## CsCl-type rhodium aluminide
SCAN results
volume: 13.0 Å³/atom

## W4Te5S3 (Cm)
vdW-DF-C09 results
volume: 22.2 Å³/atom

## tetragonal neptunium diarsenide (P4/nmm)
GGA-PBEsol results
volume: 20.1 Å³/atom
experimental value: volume 20.95 Å³/atom (diffraction)

## monoclinic GeNiPd3Si3 (Pm)
GGA-PBEsol results
volume: 14.2 Å³/atom

## tetragonal RuNi2Pt2Pd intermetallic (I-4m2)
HSE12 results
remark: doubtful: the cells may be in different spin or electronic states, so their differences needn't come from the stated change
volume: 14.1 Å³/atom

## orthorhombic ZrNiGe (zirconium nickel germanide) (Pnma)
GGA-PBEsol results
volume: 15.2 Å³/atom

## Hf2N2O (P21/m)
r²SCAN results
volume: 12.4 Å³/atom

## orthorhombic Mo2W6Cr intermetallic (Immm)
GGA-PBEsol results
volume: 15.2 Å³/atom

## rhombohedral KLiNb2O6 (potassium lithium niobium oxide) (R3)
GGA-PBEsol results
volume: 12.4 Å³/atom

## hexagonal ScZrSnC (scandium zirconium tin carbide) (P-6m2)
r2SCAN+D3(BJ)-ATM results
volume: 17.9 Å³/atom

## monoclinic S4SnTe2Ti2 (Cm)
optB88-vdW results
volume: 24.7 Å³/atom

## tetragonal O4STe3Zr4 (I4mm)
r2SCAN+D3(BJ) results
volume: 19.0 Å³/atom